DFT results

crystal  symmetry  system  theory  remark  result  experimental value
orthorhombic IrCo$_{3}$Ti$_{2}$  No. 31  -  DFT (PBEsol)  -  D(E) averaged from about 0.4 eV below to about 0.4 eV above E$_{F}$ 0.982 states/eV per atom  -
YSc2InN4  Cmmm  neutral In vacancy, 32-atom cell, from the pure elements  HSE06 hybrid DFT  doubtful: it includes the strain energy of another functional's geometry  formation energy 6.67 eV  -
hexagonal PrCsS$_{2}$  No. 194  -  DFT (PBEsol)  -  a 4.178 Å; length of lattice vector c 15.81 Å  a = 4.237 Å
monoclinic Pt$_{5}$Se$_{7}$Te$_{3}$  No. 8  neutral Se interstitial (Se$_{\mathrm{i}}$), 45-atom cell  rVV10  -  D(E) averaged from about 0.4 eV below to about 0.4 eV above E$_{F}$ 0.354 states/eV per atom  -
rhombohedral MoB$_{3}$  No. 166  P-on-B substitution (P$_{\mathrm{B}}$), 1 in 24  PET-OMat-S (machine-learned potential)  -  energy of substitution 1.77 eV  -
(100)-oriented tetragonal Ga$_{3}$ZnCa surface  No. 119  8.3 Å film  HSE12  -  D(E) averaged from about 0.2 eV below to about 0.2 eV above E$_{F}$ 0.288 states/eV per atom  -
In$_{3}$Y$_{4}$Mg  -  (100) surface slab, about 10 Å thick ({110} on the underlying cubic axes)  HSE06 hybrid DFT  -  D(E) averaged from about 0.2 eV below to about 0.2 eV above E$_{F}$ 0.551 states/eV per atom  -
cubic GaFeMn$_{6}$N$_{2}$  No. 225  neutral missing Ga atom (v$_{\mathrm{Ga}}$), 40-atom cell, from the pure elements  PET-OMat-S (machine-learned potential)  -  formation energy 2.06 eV  -
orthorhombic Al$_{3}$NiCo  No. 44  -  MACE-MPA-0 (machine-learned potential)  -  incompressibility 124 GPa  -
rhombohedral double perovskite TaBiBa$_{2}$O$_{6}$  -  Y-on-Ta substitution (Y$_{\mathrm{Ta}}$), 1 in 4  HSE06 hybrid DFT  doubtful  net spin magnetization integrated over the cell 2 μ_B  -
AlSCl  -  neutral missing Al atom (v$_{\mathrm{Al}}$) in a sheet, 36-atom cell  HSE06 hybrid DFT  doubtful  electron affinity (EA) 6.75 eV  -
(100)-oriented monoclinic SnGe$_{3}$ surface  No. 10  20.5 Å film, hydrogen-capped  r2SCAN+rVV10  -  D(E) averaged from about 0.2 eV below to about 0.2 eV above E$_{F}$ 0.017 states/eV per atom  -
orthorhombic InSr$_{5}$Ge$_{2}$  No. 69  -  r2SCAN meta-GGA  -  a 11.76 Å; lattice constant b 11.76 Å; length of lattice vector c 16.32 Å  -
(110)-oriented tetragonal CrNb$_{2}$Ta$_{2}$N$_{5}$ surface  No. 107  4.3 Å film  HSE06 hybrid DFT  not the ground state  calculated E$_{g}$ 0.00 eV  -
monoclinic AuI  No. 12  freestanding sheet, 1 layer  rVV10  -  hole effective mass (harmonic mean over directions) 0.408 m_e  -
(100)-oriented monoclinic Tl$_{2}$CaBr$_{4}$ surface  No. 12  18.3 Å film  HSE06 hybrid DFT  -  calculated minimum direct band gap 4.412 eV  -